Simulation summary

Task: estimate the r2SCAN meta-GGA result for tetragonal Hf-Au compound HfAu4 in I4/m, tetragonal (cell parameters taken from TiAu4).
Answer: theoretical band gap 0.0 eV

Task: estimate the HSE12s result for Fe13Ge3 in Pm-3m (-3% uniaxial strain along [111]).
Answer: net moment 2.3 μB per atom

Task: estimate the r2SCAN meta-GGA result for K2Cd2STeSe in Cm (-0.75% biaxial strain in the (001) plane).
Answer: energy relative to the unstrained cell 0.528 meV/atom and mean in-plane stress, positive in tension -0.270 GPa

Task: estimate the TM result for cubic Mg-Pt-Ni-In compound MgPtNiIn in F-43m, cubic (at a pressure of 4 GPa).
Answer: density of states within about 0.2 eV of the Fermi level 0.505 states/eV per atom and mean Fermi velocity 6.711 10⁵ m/s

Task: estimate the RPA@PBEsol result for hexagonal Ni5Si (nickel silicide) in P-62m, hexagonal (remark: doubtful: it includes the strain energy of another functional's geometry).
Answer: energy of formation -0.2 eV per atom

Q: What does LAK give for rhombohedral Cd3ZnS4 (cadmium zinc sulfide) in R-3m, rhombohedral?
A: The theoretical band gap is 1.0 eV.

Task: estimate the SevenNet-0 (machine-learned potential) result for bcc aluminium (at a pressure of 5 GPa).
Answer: volume 16 Å³ per atom
In experiments on Al (Fm-3m) at ambient pressure, the volume is 16.60 Å³/atom (diffraction).

Task: estimate the CHGNet 0.3.0 (machine-learned potential) result for anti-ReO3-type trisodium nitride.
Answer: bulk modulus 33 GPa

Q: What does HSE06 hybrid DFT give for rhombohedral BiInSe2 (bismuth indium selenide) in R-3m, rhombohedral?
A: The volume is 29 Å³ per atom.

Q: What does DFT (PBEsol) give for trigonal Co-Ga compound Co2Ga3 in P-3m1, trigonal?
A: The density of states within about 0.2 eV of the Fermi level is 0.835 states/eV per atom.

Task: estimate the BEEF-vdW result for Al2NAs in Pmma.
Answer: volume 16 Å³ per atom

Task: estimate the DFT-LDA result for tetragonal Rb2GeH5F in I4mm, tetragonal.
Answer: mean electron mass 0.51 electron masses